First-principles data

crystal	symmetry	system	functional	calculated band gap [eV]	experiment
scheelite-type ScVO4	I41/a	-0.8% uniaxial strain along [110]	HSE06	4.02	unstrained ScVO4 (I41/amd): optical gap = 3.49 eV (77 K, lowest band of the luminescence excitation spectrum)